Calculated properties

With r2SCAN+rVV10, we obtain for BiInSe3 in R-3m a V/N of 27.2 Å³ per atom.
With r2SCAN+rVV10, we obtain for Cd2WO4F2 in Fmm2 a V/N of 13.6 Å³ per atom.
With GGA-PBEsol, we obtain for RbPt2B2 in C2/m a V/N of 20.8 Å³ per atom.
Calculations on La6InGa in P-6m2 with r2SCAN+rVV10 yield a V/N of 30.8 Å³ per atom.
Calculations on K4Ti3O6F4 in Fmm2 with r2SCAN+rVV10 yield a V/N of 13.3 Å³ per atom.
With r²SCAN, we obtain for Sr3PbS4 in P4/mmm a V/N of 27.4 Å³ per atom.
Calculations on BiTeBr in Pnma with r2SCAN+rVV10 yield a V/N of 33.5 Å³ per atom.
With rev-vdW-DF2, we obtain for NaCuO in Cmcm a V/N of 16.9 Å³ per atom. In experiments on NaCuO (I4/m), the volume is 15.31 Å³/atom (diffraction).
Calculations on Bi2S3 in P63mc with r2SCAN+D4 yield a V/N of 26.4 Å³ per atom. As measured, Bi2S3 (Pnma) has a volume of 25.36 Å³/atom (diffraction).
Calculations on Rb2AuTl in I4/mmm with r²SCAN yield a V/N of 38.6 Å³ per atom.
With r2SCAN+rVV10, we obtain for Li2TeCl6 in Pnnm a V/N of 22.5 Å³ per atom.
With r²SCAN, we obtain for InNbS2 in P63/mmc a V/N of 21.0 Å³ per atom.